crystal  space group  case  functional  calculated smallest direct gap [eV]  experiment
orthorhombic tridymite (SiO2)  C222_1  biaxially strained by -1% in the (001) plane  HSE06@PBE  7.471  unstrained SiO2 (P42/mnm): optical gap = 8.75 eV (single crystal, 290 K, optical absorption threshold)
trigonal Cu2InAlO4  P-3m1  lattice parameters set to Cu2InGaO4 values  hybrid DFT (HSE06)  3.030  -
tetragonal CaFCl  P4/nmm  biaxially strained by +0.75% in the (001) plane  DFT-LDA  5.343  -
monoclinic ordered Ge0.5Si0.5O2  C2  P = 6 GPa  PBE+D3  4.458  -
orthorhombic Sc2InAl2N5  Immm  P = 6 GPa  DFT (PBEsol)  1.495  -
rutile CoF2  -  -3.6% biaxial strain parallel to (001), zero out-of-plane strain  DFT (r2SCAN)  1.661  -
marcasite-type RuP2  Pnnm  +3% uniaxial strain along [100], other dimensions held  DFT (PBEsol)  0.894  -
ordered GaSe0.5S0.5  -  two-dimensional structure  HSE06@PBE  3.531  -
monoclinic KCuH2O2  C2  -  GW (G₀W₀@PBE)  4.690  -
ordered In0.75Ga0.25Te  -  two-dimensional structure, biaxially strained in plane by -1.5%  GLLB-SC  2.349  -
cubic ordered Cd0.75Hg0.25Te  P-43m  -  HSE06@PBE  1.162  Cd0.75Hg0.25Te (alloy, F-43m): optical gap = 1.15 eV (film, electrodeposited as x = 0.72, annealed at 300 C with Hg loss, optical absorption)
hexagonal WSTe  P6_3mc  -  DFT-LDA  1.425  -
anatase TiO2  I4_1/amd  -  DFT (PBEsol)  2.414  smallest direct gap = 3.5 eV (anatase)
hexagonal Y2InGaO6  P-6m2  P = 12 GPa  HSE06@PBE  4.684  -
CaF2  Fm-3m  +2% biaxial strain in the (001) plane  GW (G₀W₀@PBE)  10.40  unstrained CaF2 (fluorite, Fm-3m): smallest direct gap = 11.7 eV (single crystal, Γ15-Γ1 interband transition, above exciton peak, reflection spectra)
Li5NCl2  R-3m  +1.5% uniaxial strain along [1-100], other dimensions held  hybrid DFT (HSE06)  3.138  -
AgNbO3  P4/mbm  +2% biaxial strain in the (001) plane, other dimensions held  DFT (PBE)  1.002  AgNbO3 (Pbcm): optical gap = 2.8 eV (roughly, at an unstated temperature, by optical absorption, on a polycrystal)
MgCdTe2  P3m1  at 8 GPa  GLLB-SC  2.934  -
Mg3As2  Pn-3m  -  r²SCAN+D3(BJ)  1.400  Mg3As2 (cubic, Ia-3): band gap = 2.6 eV
rhombohedral ordered Sc0.5Ga0.5N  R-3m  -  PW91  1.305  -
trigonal ScCu2GaO4  P-3m1  -0.8% uniaxial strain parallel to [0001]  hybrid DFT (HSE06)  3.676  -
B5NP2As2  R3m  -  HSE03  0.600  -
monoclinic ordered Hf0.25Ti0.75O2  Cm  -  DFT (PBEsol)  3.015  -
tetragonal Ba2ZrSnO6  I4/mmm  lattice parameters set to Pb2ZrSnO6 values  HSE06@PBE  6.345  unstrained BaZr0.5Sn0.5O3 (alloy, Pm-3m): band gap = 4.2 eV (UV-vis diffuse reflectance at room temperature)